Simulation summary

crystal	space group	system	theory	remark	result	experiment
ZnO	F-43m, #216	+5.4% [001]/[110] shear strain	Tersoff (force field)	without LO-TO splitting	highest optical phonon frequency at Γ 666 cm⁻¹	ZnO (P63mc): highest zone-centre phonon 552 cm⁻¹ (the silent B1 mode, at 10 K, by inelastic neutron scattering, on a single crystal)
berndtite (SnS2)	P-3m1, #164	-	PBE+D3(BJ)	-	V/N 22.6 Å3/atom	-
K6ZnS4	P6_3mc, #186	-	r2SCAN meta-GGA	-	calculated band gap Eg 2.40 eV	-
PdAuSn8	C222	-	PET-OMat-S (machine-learned potential)	-	lowest zone-centre optic mode frequency (negative when imaginary) 33.38 cm⁻¹	-
ordered ZnSe0.25Te0.75	I-42m, #121	-	Stillinger-Weber (force field)	-	elastic constant C44 30.37 GPa; Poisson's ratio (Voigt–Reuss–Hill average) 0.324; longitudinal wave velocity of the polycrystalline aggregate 4.212 km/s; transverse elastic wave velocity in the polycrystal 2.150 km/s; elastic-constant Debye temperature TD 239.4 K	-
YIn2N3	P-3m1, #164	-	PBE+D2	-	calculated smallest direct gap 0.783 eV	-
LiH	Fm-3m	+2% biaxial strain in the (001) plane	mBJ	-	calculated smallest direct gap 4.735 eV	-
GeSiN2O	Cc, #9	-	r2SCAN meta-GGA	-	V/N 12.8 Å3/atom	-